{"formula": "BiCu₃S₃ (bismuth copper sulfide)", "sg": "R3̄", "case": "+1.6% biaxial strain parallel to (0001)", "measured": "BiCu3S3 (P212121): smallest direct gap = 1.18 eV (film, 80 K, optical absorption onset)", "xc": "PBE+D3", "calculated lowest direct bandgap [eV]": 0.528}
{"formula": "TiV₂NbO₈ (titanium vanadium niobium oxide)", "sg": "Cmm2", "case": "strained +3% in shear between [001] and [100]", "xc": "PBEsol", "net magnetization [μB per atom]": 0.25}
{"formula": "SrMnSi", "sg": "P4/nmm", "xc": "r2SCAN", "remark": "doubtful: it includes the strain energy of another functional's geometry", "heat of formation [eV per atom]": -0.32}
{"formula": "potassium tritelluride", "sg": "Pnma", "measured": "volume = 37.70 Å³/atom (diffraction)", "xc": "LDA", "volume [Å3/atom]": 35.1}
{"formula": "TiPt₂SeTe₅", "sg": "P3m1", "xc": "LDA", "net magnetization [μB per atom]": 0.00}
{"formula": "hcp osmium", "case": "(0001) in-plane biaxial strain of +2.25%, no out-of-plane cell relaxation", "xc": "r2SCAN", "min. optical phonon freq. at Γ (imag. as negative) [cm-1]": 161.7}
{"formula": "ordered Ge₀.₃Si₀.₇", "sg": "Cm", "case": "+1.2% strain applied along the [100] axis", "xc": "PBE", "remark": "doubtful", "m_e* [m₀]": 0.26}
{"formula": "indium niobate", "sg": "Cmmm", "xc": "r2SCAN", "calculated band gap [eV]": 2.53}
{"formula": "Li₂In₂SSe₃", "sg": "C2", "xc": "MACE-MPA-0 (machine-learned potential)", "remark": "without LO-TO splitting", "highest Γ-point phonon frequency [cm-1]": 342}
{"formula": "Pb2TiSnO6", "sg": "I4mm", "xc": "PBE", "m_e* [m₀]": 0.33}
{"formula": "AlBN2", "sg": "Amm2", "case": "at 1 GPa", "xc": "rev-vdW-DF2", "a [Å]": 5.470, "lattice constant b [Å]": 2.783, "c [Å]": 15.08, "mass density [g/cc]": 2.856, "avg. NN distance r_NN [Å]": 1.572, "shortest N–X distance (X in the first shell) [Å]": 1.425}
{"formula": "SbAlP₂", "sg": "P4̄m2", "xc": "PBE", "min. optical phonon freq. at Γ (imag. as negative) [cm-1]": 71.64}
{"formula": "TiYAl2O6", "sg": "P4/mmm", "xc": "MACE-MPA-0 (machine-learned potential)", "modulus of rigidity (Hill average) [GPa]": 105.8, "Young's modulus E in the Hill approximation [GPa]": 271.1, "elastic tensor component C11 [GPa]": 389.9, "elastic tensor component C12 [GPa]": 120.4, "elastic tensor component C13 [GPa]": 117.9, "elastic tensor component C33 [GPa]": 367.1}
{"formula": "TaNbCN", "sg": "P3m1", "xc": "PBEsol", "volume [Å3/atom]": 13.3}
{"formula": "Ba3HfTi2O9", "sg": "P4mm", "case": "-1% uniaxial strain along [001]", "xc": "PBE", "m_e* [m₀]": 0.69}
{"formula": "GeSc₄Te₇", "sg": "P3̄m1", "case": "-1.6% biaxial strain parallel to (0001)", "xc": "vdW-DF-cx", "volume [Å3/atom]": 28.5}